First-principles data

SnTiSi2O8 (Immm, orthorhombic), antimony-on-silicon substitution (SbSi), 1 in 6 | PBE | theoretical largest eigenvalue gap in the neighborhood of the Fermi level 1.794 eV | theoretical HOMO-LUMO energy gap ΔE_HL 0.000 eV
InAlS3 (P63/mmc), Sn substituting for In, 25% Sn | r2SCAN | theoretical largest eigenvalue gap in the neighborhood of the Fermi level 0.956 eV | theoretical HOMO-LUMO energy gap ΔE_HL 0.000 eV
SnSi4C5 (Cm) | HSEsol | theoretical largest eigenvalue gap in the neighborhood of the Fermi level 1.766 eV | theoretical HOMO-LUMO energy gap ΔE_HL 1.766 eV
BiSb3Se3Te3 (Cm, monoclinic), phosphorus-on-tellurium substitution (PTe) (site 3 of 3), 1 in 9 | PBE+D3(BJ) | theoretical largest eigenvalue gap in the neighborhood of the Fermi level 0.286 eV | theoretical HOMO-LUMO energy gap ΔE_HL 0.000 eV
CsRbCl2 (P4/mmm), Te substituting for Cl, 1 in 16 | PW91 | theoretical largest eigenvalue gap in the neighborhood of the Fermi level 3.523 eV | theoretical HOMO-LUMO energy gap ΔE_HL 0.169 eV
zinc-blende AlAs (F-43m), Mg substituting for Al, 1 in 16 | PBE | theoretical largest eigenvalue gap in the neighborhood of the Fermi level 1.491 eV | theoretical HOMO-LUMO energy gap ΔE_HL 0.000 eV; vs experiment: undoped AlAs (F-43m): band gap = 2.23 eV
GaAl3N4 (P3m1) | PW91 | theoretical largest eigenvalue gap in the neighborhood of the Fermi level 3.462 eV | theoretical HOMO-LUMO energy gap ΔE_HL 3.462 eV; vs experiment: Al0.75Ga0.25N (alloy, wurtzite, P63mc): band gap = 5.25 eV (film, 300 K, deep-UV photoluminescence)
palladium thiophosphate (Pd3P2S8) (P-3m1, trigonal) | HSE06@PBE | theoretical largest eigenvalue gap in the neighborhood of the Fermi level 2.515 eV | theoretical HOMO-LUMO energy gap ΔE_HL 2.515 eV; vs experiment: band gap = 2.12 eV
WSSe (Cm, monoclinic), neutral sulfur-on-selenium antisite defect (SSe) (site 1 of 4), 24-atom cell | HSE06@PBE (remark: doubtful: the step to a band edge, which was taken from another method's bands, may not hold here) | theoretical largest eigenvalue gap in the neighborhood of the Fermi level 1.339 eV | theoretical HOMO-LUMO energy gap ΔE_HL 1.339 eV; vs experiment: WSSe (P3m1): optical gap = 1.9 eV (film, 1 layer, 0 K, photoluminescence)
gamma-Ge3N4 (Fd-3m) | TPSS | theoretical largest eigenvalue gap in the neighborhood of the Fermi level 2.257 eV | theoretical HOMO-LUMO energy gap ΔE_HL 2.257 eV
AlY2N3 (R3, rhombohedral), neutral nitrogen monovacancy (VN) (next to 1 Al and 3 Y), 24-atom cell | PBEsol | theoretical largest eigenvalue gap in the neighborhood of the Fermi level 0.835 eV | theoretical HOMO-LUMO energy gap ΔE_HL 0.000 eV
InSc2N3 (P-3m1, trigonal), carbon-on-nitrogen substitution (CN) (next to 6 Sc), 1 in 12 | LDA | theoretical largest eigenvalue gap in the neighborhood of the Fermi level 0.632 eV | theoretical HOMO-LUMO energy gap ΔE_HL 0.000 eV